According to HSE06, BaSrRhH5 [Imm2, orthorhombic] (-2.4% uniaxial deformation along [100]) has an E_strained − E_unstrained of 1.634 meV/atom and an applied uniaxial stress (σ > 0 for tension) of -1.305 GPa.
According to r2SCAN-L, CuCr5Se8 [F-43m] has a magnetic moment of 1.07 μB per atom.
According to PBEsol, FeCu [P4/mmm, tetragonal] has a formation energy per atom of 0.17 eV atom⁻¹. In experiments on FeCu (alloy, Fm-3m), the formation enthalpy is 25.99 kJ/mol, or 0.1347 eV/atom (DSC heat of decomposition into Fe and Cu).
At the PBEsol+SOC level, Ca2CrO3Br [P4/nmm, tetragonal] (remark: not the ground state) shows a maximum local spin moment of 2.687 Bohr magnetons and a max. abs. orbital moment on a single atom of 0.032 Bohr magnetons.